Computed values

PBE+D3(BJ) predicts that a neutral Se vacancy (site 3 of 4) in WMo3S4Se4 (P3m1) (36-atom cell) has a mean radial displacement of the defect's first coordination shell (positive outward) of -0.058 Å and a maximum host-atom displacement Δr_max of 0.066 Å.
HSE06@PBE gives a (010)-oriented monoclinic lithium metaborate surface (4.4 Å film) a computed band-gap energy of 7.1 eV. When bulk LiBO2 (P21/c) is measured, the optical gap is 7.56 eV (vacuum-UV transmission cutoff).
WC predicts that C15 Ir2Y (Fd-3m, No. 227) has a density of states within about 0.4 eV of the Fermi energy of 0.774 states/eV per atom.
DFT-PBE predicts that a (11-20)-oriented Al4Li5 surface (P-3m1, No. 164) (8.9 Å film) has a surface energy γ of 0.8 J m⁻².
PBE+D3(BJ) gives Pb incorporated on the Bi sublattice (Pb_{Bi}) in BiLi3S3 (R3c, No. 161) (25% Pb) a total spin moment per cell of 0.912 μB and a max. atomic spin moment m_s of 0.105 μB.
PW91 predicts that Al2InN4Y (Cmmm, No. 65) (remark: doubtful: the cell and its end members may not have kept one structure) has a ΔE_mix vs. Cmmm YAl3N4 and Cmmm YIn3N4 of 200.3 meV per atom.
PET-OMat-S (machine-learned potential) predicts that the (001) surface of rock-salt VC (Fm-3m) (22.6 Å film) has a surface energy γ of 1.0 J m⁻². Measurements on VC (Fm-3m) find a mean surface energy of 1.35 J/m².
DFT-PBE gives F6KTiTl (P3m1, No. 156) (remark: doubtful) an effective mass of electrons of 8.96 m_e.
DFT-PBEsol gives a (100)-oriented tantalum(V) oxide surface (Pmmn, No. 59) (3.8 Å film) a surface energy γ of 0.6 J m⁻².
MACE-MPA-0 (machine-learned potential) predicts that HfNTi (Cmmm, No. 65) has a min. optical phonon freq. at Γ (imag. as negative) of 63.15 cm^-1.
DFT (LDA) gives a sheet of LiTa2S4 (P-3m1) (1 layer) a computed band-gap energy of 0.0 eV.
r2SCAN+D3(BJ) predicts that Al substituting for Mg (site 2 of 3) in MgSnO2 (Pm) (1 in 6) (remark: doubtful) has a total spin moment per cell of 0.500 μB and a max. atomic spin moment m_s of 0.037 μB.
HSE06@PBE gives a (111)-oriented cubic dimagnesium germanide surface (11.1 Å film) a computed band-gap energy of 1.0 eV. In the lab, bulk Mg2Ge (Fm-3m) shows a band gap of 0.54 eV (polycrystal).
WC predicts that a (111)-oriented L12 MnPt3 surface (Pm-3m, No. 221) (6.8 Å film) has a magnetization M of 1.1 μB per atom.
DFT (LDA) gives Mg2SSe6Si (R3, No. 146) (remark: doubtful) an effective mass of electrons of 0.26 m_e.
DFT (r2SCAN) predicts that ZrSnS4 (Imma) has an a-axis length of 7.343 Å, a unit-cell edge length b of 7.390 Å, a lattice constant c of 10.58 Å, a mass density of 3.913 g/cm³, a mean distance to the closest neighbouring atom of 2.563 Å and an average bond length from Zr to its 6 closest atoms of 2.585 Å.
DFT-PBEsol gives Cd2MgSe4Zn (I-4, No. 82) an effective mass of electrons of 0.10 m_e.
vdW-DF2 predicts that indium sesquioxide (C2/m, No. 12) (remark: doubtful: it includes the strain energy of another functional's geometry) has a formation enthalpy of -1.5 eV/atom. Experimentally, In2O3 (Ia-3) has a formation enthalpy of -925.8 kJ/mol, or -1.919 eV/atom (298 K, Kubaschewski thermochemical tables).
DFT-PBE gives a (100)-oriented C54-titanium disilicide surface (3.6 Å film) a computed band-gap energy of 0.0 eV. Measurements on bulk TiSi2 (face-centred orthorhombic, Fddd) find a band gap of 0 eV (a metal, no gap).
DFT (r2SCAN) predicts that HfZrAl6 (Cmcm) has a volume per atom of 17 Å^3/atom.
DFT (r2SCAN) gives Nb incorporated on the W sublattice (Nb_{W}) in HfTiW4 (F-43m, No. 216) (25% Nb) an a-axis length of 7.566 Å, a mean dopant–neighbour distance over the 6 closest atoms of 2.686 Å and a ΔV_atom/V_atom of 1.853 %.
DFT-PBEsol gives Ga incorporated on the Si sublattice (Ga_{Si}) (site 4 of 6) in Ge5Si6Sn (P3m1, No. 156) (5.56% Ga) a computed ε(lowest unoccupied) − ε(highest occupied) of 0.000 eV.
HSE06@PBE predicts that periclase (magnesia) has a computed largest E_g near the Fermi energy of 6.243 eV and a computed ε(lowest unoccupied) − ε(highest occupied) of 6.243 eV. In the lab, it shows a band gap of 7.7 eV (rock salt).
DFT (LDA) gives a (10-10) thin film of NbP3Ta2 (about 10 Å thick ({11-20} on the underlying hexagonal axes), with Zr for the outermost Ta) an E_vac − E_F of 3.4 eV.